Calculated properties

thortveitite-type Sc$_{2}$Si$_{2}$O$_{7}$, (110) face, 15.2 Å thin film | HSE | theoretical E$_{g}$ 6.11 eV
TlNi$_{2}$S$_{2}$, (101) film, thickness ≈ 7 Å, O substituted for the outermost S | GGA-PBE | theoretical E$_{g}$ 0.00 eV
HfSiC$_{2}$ (P3m1, no. 156), (11$\bar{2}$0) face, 10.1 Å thin film | GGA-PBEsol | theoretical E$_{g}$ 1.36 eV
GaAl2As2Sb (Cm), (010) surface, 8.4 Å film | HSE | theoretical E$_{g}$ 1.71 eV
stishovite (SiO2) (P42/mnm) | HSE06@PBE | theoretical E$_{g}$ 7.31 eV [measured: optical gap = 8.75 eV (single crystal, 290 K, optical absorption threshold)]
CsCl-type CsI, (110) face, 9.9 Å thin film | GGA-PBE | theoretical E$_{g}$ 3.26 eV [measured: bulk CsI (B2 (CsCl-type), Pm-3m): band gap = 6.3 eV]
AlVLi$_{2}$O$_{4}$ (Pmmn, no. 59), (100) face, 10.1 Å thin film | GGA-PBEsol (remark: doubtful: the gap is so narrow that the bands may be crossed or inverted) | theoretical E$_{g}$ 0.08 eV
ReMoS$_{4}$ (Cc, no. 9), sheet, 1 monolayer | DFT-LDA | theoretical E$_{g}$ 0.00 eV
BN (P$\bar{6}$m2, no. 187), sheet, 3-layer-thick film | HSE06@PBE | theoretical E$_{g}$ 5.73 eV [measured: BN (P-6m2): optical gap = 5.83 eV (film, 1 layer, UV-vis absorption)]
rutile MgF2 (P42/mnm) | HSE06@PBE | theoretical E$_{g}$ 9.37 eV [measured: band gap = 12.0 eV]
Ba2LaRuO6 (R-3) | GGA-PBEsol (remark: doubtful: the gap is so narrow that the bands may be crossed or inverted) | theoretical E$_{g}$ 0.12 eV
rock-salt RbBr (Fm$\bar{3}$m, no. 225), (110) face, 4.8 Å thin film | GGA-PBEsol | theoretical E$_{g}$ 4.13 eV [measured: bulk RbBr (rocksalt, Fm-3m): band gap = 7.4 eV]
Ag (R$\bar{3}$m, no. 166), (0001) face, 4.7 Å thin film | GGA-PBE | theoretical E$_{g}$ 0.00 eV [measured: bulk Ag (Fm-3m): band gap = 0 eV (a metal, no gap)]
InAlN2 (P3m1), (11-20) surface, 5.0 Å film | DFT-LDA | theoretical E$_{g}$ 0.65 eV [measured: Al0.5In0.5N (alloy, wurtzite, P63mc): optical gap = 2.56 eV (film, sputtered on sapphire, degenerate n-type 10^20-10^21 cm-3, Burstein-Moss shifted)]
ordered In$_{0.5}$Al$_{0.25}$Ga$_{0.25}$P$_{0.5}$As$_{0.5}$ (Pm, no. 6) | GW (G0W0@PBE) | theoretical E$_{g}$ 0.98 eV
IrLaGe$_{3}$ (I4mm, no. 107), (100) face, 4.5 Å thin film | rev-vdW-DF2 | theoretical E$_{g}$ 0.00 eV [measured: bulk IrLaGe3 (I4mm): band gap = 0 eV (a metal, no gap)]
ferroelectric TaLiO$_{3}$, (11$\bar{2}$0) face, 10.3 Å thin film | GGA-PBE | theoretical E$_{g}$ 3.48 eV [measured: bulk TaLiO3 (R3c): band gap = 4.53 eV (powder, diffuse reflectance)]
ordered Sn$_{0.25}$Si$_{0.25}$Ge$_{0.5}$ (Pmn2$_{1}$, no. 31) | GGA-PBEsol | theoretical E$_{g}$ 0.00 eV
ordered Sn$_{0.25}$Ge$_{0.75}$O$_{2}$ (P2/m, no. 10) | HSE06+D3(BJ)-ATM | theoretical E$_{g}$ 2.68 eV
C54 TiGe$_{2}$ (Fddd, no. 70), (010) face, 10.8 Å thin film | PBE+rVV10L | theoretical E$_{g}$ 0.00 eV [measured: bulk TiGe2 (Fddd): band gap = 0 eV (metallic, no gap)]
VTiO$_{4}$ (Pmn2$_{1}$, no. 31) | revTPSS | theoretical E$_{g}$ 0.35 eV
4H-SnS$_{2}$, sheet, 2-layer-thick film | TPSS | theoretical E$_{g}$ 1.54 eV [measured: bulk SnS2 (4-layer polytype, P63mc): band gap = 2.22 eV (optical absorption)]
Sn$_{2}$Cr, (0001) film, thickness ≈ 10 Å, W substituted for the outermost Cr | GGA-PBEsol | theoretical E$_{g}$ 0.00 eV
ordered Ta$_{0.5}$Nb$_{0.5}$As$_{2}$ (Cm, no. 8), (010) face, 8.4 Å thin film | HSE | theoretical E$_{g}$ 0.00 eV
Al$_{2}$Ti (Cmmm, no. 65), (010) face, 18.1 Å thin film | GGA-PBE | theoretical E$_{g}$ 0.00 eV
IrPtSi2 (Pmn21), (100) surface, 3.5 Å film | GGA-PBEsol | theoretical E$_{g}$ 0.00 eV
Al$_{3}$AsSb$_{2}$ (Imm2, no. 44) | PBE0@PBE | theoretical E$_{g}$ 2.22 eV
In$_{2}$NP (P3m1, no. 156), (11$\bar{2}$0) face, 5.8 Å thin film | HSE03 | theoretical E$_{g}$ 1.09 eV
Cs, (110) film, thickness ≈ 8 Å, Ba substituted for the outermost Cs | r2SCAN+D3(BJ) | theoretical E$_{g}$ 0.00 eV
ordered Hf$_{0.5}$Zr$_{0.5}$S$_{2}$ (C2/m, no. 12), sheet, 2-layer-thick film | r²SCAN | theoretical E$_{g}$ 1.48 eV
HfSSe (C2/m), sheet, 3 layers | HSE06@PBE | theoretical E$_{g}$ 1.26 eV
BiSbSeTe2 (Cm) | HSE | theoretical E$_{g}$ 0.77 eV